compound; symmetry; case; lab value; theory; volume [Å³/atom]
Li2FePd3; Cmmm; -; -; r2SCAN meta-GGA; 13.3
Ca₅Ge₂N₆; #15; -; -; HSE06 hybrid DFT; 15.1
Ag2(NO3)Br; Pnma; -; volume = 16.09 Å³/atom (diffraction); r2SCAN meta-GGA; 15.9
BaGa₂Se₂S₂; #66; -; -; r²SCAN+rVV10; 27.1
AgPbSbTe₃; #44; -; -; r²SCAN+rVV10; 30.0
MgNbN₂; #194; -; -; r2SCAN meta-GGA; 10.4
Cu₁₆Mg₈FeSn₇Te₃₂; #121; -; -; r²SCAN+rVV10; 29.2
Sn₃S₄; #12; -; -; HSE06+D3; 23.1
Hf3Sb3H; Cmcm; no spin; -; r2SCAN meta-GGA; 19.8
γ-Sr₂GeSe₄; -; -; volume = 28.70 Å³/atom (diffraction); r²SCAN+rVV10; 28.7
Ba3Ga2O6; C2/c; -; -; r2SCAN meta-GGA; 16.8
AgGe2As3; Cc; -; -; r2SCAN meta-GGA; 23.9
La₂CuAl; #11; -; -; r2SCAN meta-GGA; 26.9
CaCr₂F₁₂; #148; -; -; r²SCAN+rVV10; 12.9
PbHf₂O₅; #65; -; -; r2SCAN meta-GGA; 13.9
Ba16Zr12Ti3SiO48; I4mm; -; -; r²SCANh; 14.1
AgInS₂; #156; -; AgInS2 (R-3m): volume = 19.76 Å³/atom (diffraction); r2SCAN meta-GGA; 21.7
Nb16Cl; P4/mmm; no spin; -; r2SCAN meta-GGA; 18.2
YAs; #216; -; YAs (Fm-3m): volume = 24.21 Å³/atom (diffraction); r²SCAN+rVV10; 33.2
Ca2B2O5; P212121; -; volume = 12.08 Å³/atom (diffraction); r2SCAN meta-GGA; 12.0
Mn₃Co₄Ge; #229; -; -; r2SCAN meta-GGA; 11.5
MgTiNi; #129; -; -; r2SCAN meta-GGA; 15.7
hcp Co; P63/mmc; no spin; Co (P63/mmc): volume = 11.08 Å³/atom (diffraction); r²SCAN+rVV10; 9.9
K₂Ge₂O₅; #15; -; -; HSE06 hybrid DFT; 17.2
C14 TiMn₂; -; -; volume = 13.27 Å³/atom (diffraction); r2SCAN meta-GGA; 14.2
Cs2MgSiO4; Cmc21; -; -; r²SCAN+U; 18.8
Mg₂InTaO₆; #146; -; -; r2SCAN meta-GGA; 11.2
Hg₁₁Cd₁₂CrO₂₄; #8; -; -; r2SCAN meta-GGA; 16.3
YPt₂Sn; #194; -; -; r2SCAN meta-GGA; 20.2
Mg₅Al₇O₁₆; #10; -; -; r2SCAN meta-GGA; 9.6
Ba₃Nb₄O₁₂; #123; -; -; r2SCAN meta-GGA; 14.0
Mg₂CdZn₂S₅; #119; -; -; HSE06 hybrid DFT; 22.1